Simulation summary

* CdO5Zn4 (space group I-4m2, tetragonal): HSE06 formation energy -1.41 eV/atom
* O3-NaScO2 (space group R-3m): HSE06 formation energy -2.97 eV/atom
* Aurivillius-phase barium bismuth niobate: HSEsol formation energy -2.35 eV/atom
* HfRhSi (space group Pnma, orthorhombic): r2SCAN formation energy -1.12 eV/atom
* orthorhombic lanthanum rhodate, treated as non-magnetic: r2SCAN formation energy -2.39 eV/atom
* Ge2LiO6Sc (space group Pbca, orthorhombic): r2SCAN formation energy -2.44 eV/atom
* KIO3 (space group R3c): r2SCAN formation energy -1.03 eV/atom; vs experimental value: KIO3 (P1): formation enthalpy = -501.4 kJ/mol (298 K)
* BaSrO2 (space group R-3m): r²SCANh formation energy -2.84 eV/atom
* copper germanium telluride (Cu2GeTe3) (space group Imm2, orthorhombic): r2SCAN formation energy -0.12 eV/atom; vs experimental value: Cu2GeTe3 (phase not stated): formation enthalpy = -92 kJ/mol (298 K, EMF)
* Ga2OY4 (space group P2_1/m, monoclinic): r2SCAN formation energy -1.33 eV/atom
* CCuFKO3 (space group Pmc2_1, orthorhombic): r2SCAN formation energy -1.71 eV/atom
* Mo5Nb6Pt (space group Immm, orthorhombic): r2SCAN formation energy -0.23 eV/atom
* Pd3Rb2Se4 (space group Fddd, orthorhombic): r²SCAN+rVV10 formation energy -0.81 eV/atom
* NaCl-type strontium oxide: r²SCAN+rVV10 formation energy -3.04 eV/atom; vs experimental value: formation enthalpy = -141.1 kcal/mol, or -3.059 eV/atom (NaCl type)
* K3GaTe3 (space group P21/c): r2SCAN formation energy -1.06 eV/atom
* Ho3Tm2S6 (space group C2/m): r2SCAN formation energy -2.36 eV/atom
* Cd2P4SiSn (space group I-4, tetragonal): r2SCAN formation energy -0.23 eV/atom
* Co2B (space group I4/mcm): r2SCAN formation energy -0.18 eV/atom
* AgIn5Te8 (space group P-42m, tetragonal): HSE06 formation energy -0.43 eV/atom; vs experimental value: formation enthalpy = -507 kJ/mol (at 298 K, by electromotive force measurements)
* BeCo (space group Pm-3m, cubic): r2SCAN formation energy -0.17 eV/atom
* CaIn6Ni4 (space group I-42m, tetragonal): r2SCAN formation energy -0.30 eV/atom
* Ca2GePd3 (space group R-3m, rhombohedral): r2SCAN formation energy -0.81 eV/atom
* skutterudite nickel triphosphide: r2SCAN formation energy -0.33 eV/atom; vs experimental value: formation enthalpy = -48 kcal/mol, or -0.52 eV/atom (298 K)
* CdMnO6Sn2 (space group R3, rhombohedral): r2SCAN formation energy -1.76 eV/atom
* HoK2O8P2Rb (space group P-3m1, trigonal): r2SCAN formation energy -2.83 eV/atom
* Hf2InN (space group P63/mmc): r2SCAN formation energy -1.16 eV/atom
* Ga5Zr4 (space group I4/mmm, tetragonal): r2SCAN formation energy -0.55 eV/atom
* Bi3HfZr2 (space group Cmcm, orthorhombic): r2SCAN formation energy -0.41 eV/atom
* CrLaOTe2 (space group Pnma, orthorhombic): r2SCAN formation energy -1.86 eV/atom
* manganese(II) metaphosphate (MnP2O6) (space group C2/c, monoclinic): r²SCAN+U formation energy -2.43 eV/atom
* Ni6Sc12Si (space group Im-3, cubic): r2SCAN formation energy -0.39 eV/atom
* BeAl2S4 (space group I-42m): HSE06 formation energy -1.21 eV/atom